Mg₂O₅Te (No. 63) / r2SCAN+D3(BJ)-ATM / cell volume per atom 12 Å³ per atom
monoclinic NiP₂ (No. 15) / r2SCAN / cell volume per atom 15 Å³ per atom [experiment: volume = 14.50 Å³/atom (diffraction)]
marcasite FeS₂ (No. 58) / r2SCAN / cell volume per atom 13 Å³ per atom [experiment: volume = 13.61 Å³/atom (diffraction)]
Cs₂Se₃Zr (No. 63) / MACE-MPA-0+D3(BJ) (machine-learned potential) / cell volume per atom 37 Å³ per atom
BCl₂O₃RbZn₂ (No. 155) / r2SCAN / cell volume per atom 22 Å³ per atom
O₈Sc₄Si (No. 12) / SevenNet-l3i5 (machine-learned potential) / cell volume per atom 12 Å³ per atom
CuNbNi₆ (No. 65), at 4 GPa / PET-OMat-S (machine-learned potential) / cell volume per atom 11 Å³ per atom
AuBiCa₂ (No. 225), (001) biaxial strain, ε = -2.25% / HSE06 / cell volume per atom 27 Å³ per atom
BeTe₄Zn₃ (No. 121), (001) biaxial strain, ε = +2% / PBEsol / cell volume per atom 27 Å³ per atom
AsCd₄P₂Rb (No. 123) / PET-OMat-S (machine-learned potential) / cell volume per atom 27 Å³ per atom
S (No. 63) / r2SCAN+D3(BJ) / cell volume per atom 24 Å³ per atom [experiment: S (Fddd): volume = 25.76 Å³/atom (298 K, diffraction)]
Nb5Ag (Cmmm) / HSE06 / cell volume per atom 18 Å³ per atom
K2MoOF5 (I4mm) / r2SCAN+D3(BJ)-ATM / cell volume per atom 16 Å³ per atom
tolovkite (IrSbS) (P213) / PBEsol / cell volume per atom 18 Å³ per atom [experiment: IrSbS (Pca21): volume = 18.23 Å³/atom (diffraction)]
Rh₂Sb (No. 225) / LDA / cell volume per atom 17 Å³ per atom [experiment: Rh2Sb (Pnma): volume = 15.89 Å³/atom (diffraction)]
CdIn₆Y₃Zn₂ (No. 12), -1% axial strain in the [010] direction / PBEsol / cell volume per atom 22 Å³ per atom
B3NP2 (Imm2), +3.6% uniaxial strain along [001] / GFN1-xTB (tight binding) / cell volume per atom 10 Å³ per atom
ordered Hg₀.₂₅Zn₀.₇₅Te (No. 38) / LDA / cell volume per atom 28 Å³ per atom
Cu (Fm-3m), -2% uniaxial strain along [001] / AM05 / cell volume per atom 11 Å³ per atom [experiment: unstrained Cu (Fm-3m): volume = 11.49 Å³/atom (180 K, diffraction)]
As₂Ga₂InSb (No. 8) / r2SCAN / cell volume per atom 27 Å³ per atom
CaGePt₂Ti (No. 119) / LDA / cell volume per atom 18 Å³ per atom
Al₂As₃In (No. 44), (001) biaxial strain, ε = -3.6% / HSE06 / cell volume per atom 24 Å³ per atom
Br₂CdO₂Sr₂ (No. 12) / LDA / cell volume per atom 22 Å³ per atom
GaV (No. 11) / SevenNet-0 (machine-learned potential) (remark: doubtful) / cell volume per atom 14 Å³ per atom